First-principles data

compound & space group & observed & theory & volume [Å³/atom] \\
\hline
InAuSe$_{2}$ & R$\bar{3}$m & - & r2SCAN & 27.6 \\
anatase (TiO$_{2}$) & - & volume 11.36 Å³/atom (diffraction) & r2SCAN & 11.4 \\
Fe$_{5}$Ge & P$\bar{3}$m1 & - & r2SCAN & 12.0 \\
Be$_{2}$MgSe$_{3}$ & Cmc2$_{1}$ & - & r2SCAN & 19.9 \\
Ni$_{4}$CoRa$_{2}$Si$_{4}$ & C2/m & - & r2SCAN & 18.9 \\
BN & Fm-3m & BN (F-43m): volume 5.91 Å³/atom (diffraction) & r2SCAN & 5.3 \\
Cr$_{2}$C & Pbcn & - & r2SCAN & 10.6 \\
Ga$_{2}$Sr$_{3}$O$_{6}$ & C2/c & - & r2SCAN & 19.6 \\
HgAg$_{2}$SiSe$_{4}$ & Pmn2$_{1}$ & - & HSE06 & 26.0 \\
HfAg$_{2}$TeO$_{6}$ & R3 & - & r2SCAN & 13.9 \\
CoSb$_{2}$O$_{3}$Br$_{2}$ & P$\bar{1}$ & - & r2SCAN+U+rVV10 & 20.3 \\
ZnCr2F12 & P-1 & - & r2SCAN+rVV10 & 11.7 \\